MACE-MPA-0 (machine-learned potential) predicts that cubic CaY (No. 221) has a cell volume per atom of 36.4 Å³/atom. PBEsol+D3 gives α-BeCl2 (Ibam) a calculated band gap of 6.51 eV. PBE+D3(BJ) gives trigonal ordered Hf0.5Zr0.5SSe (No. 156) a cell volume per atom of 22.9 Å³/atom. PET-OMAD-S+D3(BJ) (machine-learned potential) gives trigonal AgInPCl (No. 156) (+4.5% equibiaxial strain in (10-10)) (remark: without LO-TO splitting) a highest Γ-point phonon frequency of 331 1/cm. GGA-PBE predicts that hexagonal TaRuN2 (No. 187) (remark: without LO-TO splitting) has a highest Γ-point phonon frequency of 575 1/cm. r²SCAN predicts that hexagonal Pd6AlBBi (No. 174) (-3.6% [0001] uniaxial strain, lateral dimensions fixed) has a N(E) within ~0.2 eV of E_F of 0.294 states/eV per atom and an applied uniaxial stress (σ > 0 for tension) of -9.167 GPa. PBE+D4 predicts that SrMgF4 (Cmc21) (-2% biaxial strain in the (001) plane) has a calculated band gap of 6.79 eV. PET-OMat-S (machine-learned potential) gives Nb2CGe MAX phase a cell volume per atom of 14.6 Å³/atom. HSE03 predicts that tetragonal TiWO5 (No. 107) has a calculated band gap of 1.76 eV. GGA-PBEsol predicts that LiV2O4 (Fd-3m) has a N(E) within ~0.4 eV of E_F of 0.649 states/eV per atom, a spin polarization near the Fermi level of 63.23 % and a largest local spin magnetic moment μ_spin of 0.952 Bohr magnetons. SevenNet-l3i5 (machine-learned potential) predicts that tetragonal Re4Ag (No. 139) has a C44 of 57.11 GPa. WC gives BiGaS2Te (Imm2) a calculated band gap of 0.92 eV. Experimentally, unstrained Ge2SSe (alloy, Pnma) has a smallest direct gap of 1.38 eV (polarised absorption and photoreflectance). GW (G₀W₀@PBE) predicts that Ge2SSe (P21/m) (-0.75% uniaxial strain along [010]) has a calculated direct gap E_g,dir of 1.375 eV. GGA-PBEsol predicts that RbAsF6 (R-3) (remark: doubtful: two programs disagree under PBEsol) has a lowest q = 0 optical phonon frequency ν_opt (minus sign if imaginary) of 34.07 1/cm. DFT-LDA predicts that trigonal ZrTaSnS6 (No. 156) (pressurized to 4 GPa) has a N(E) within ~0.2 eV of E_F of 0.263 states/eV per atom. r²SCAN gives 4H-SiC (+2.4% [1-100] uniaxial strain) a lowest q = 0 optical phonon frequency ν_opt (minus sign if imaginary) of 198.0 1/cm.